Task: estimate the DFT (PBE) result for monoclinic InGaNAs (Pm) (+1% isotropic strain within the (001) plane).
Answer: volume 20 Å³ per atom

Task: estimate the optB88-vdW result for trigonal GeBi2Sb2Te7 (P3m1).
Answer: volume 34 Å³ per atom

Q: What does PET-OMat-S (machine-learned potential) give for PbIn2ZrO6 (R32)?
A: The volume is 14 Å³ per atom.

Task: estimate the r2SCAN+D3(BJ) result for trigonal HfTiS4 (P-3m1) (-1% isotropic strain within the (0001) plane).
Answer: volume 20 Å³ per atom

Q: What does DFT (PBEsol) give for InS (Pnma)?
A: The volume is 23 Å³ per atom.
In the lab, it shows a volume of 23.28 Å³/atom (diffraction).

Task: estimate the DFT (PBE) result for rhombohedral Mg2SnSiO6 (R3).
Answer: volume 11 Å³ per atom

Q: What does DFT (PBE) give for hexagonal Pd2Si (P-62m) (at 2.5 GPa)?
A: The volume is 14 Å³ per atom.
When Pd2Si (P-62m) at ambient pressure is measured, the volume is 13.94 Å³/atom (diffraction).

Task: estimate the PET-OMAD-S+D3(BJ) (machine-learned potential) result for rhombohedral Sb2Se2Te (R-3m).
Answer: volume 26 Å³ per atom
In the lab, Sb2Se2Te (R3m) shows a volume of 28.79 Å³/atom (diffraction).

Q: What does DFT (PBE) give for hexagonal TiSiO4 (P-6m2) (-0.5% strain applied along the [11-20] axis)?
A: The volume is 21 Å³ per atom.

Q: What does DFT (PBE) give for monoclinic HfTa3Si2Ge2 (Pm) (at 3 GPa)?
A: The volume is 16 Å³ per atom.

Task: estimate the DFT (LDA) result for MgHgSe2 (P3m1).
Answer: volume 27 Å³ per atom

Q: What does GFN1-xTB (tight binding) give for TaWMo2Se8 (Cm) (+1.5% uniaxial strain along [010])?
A: The volume is 19 Å³ per atom.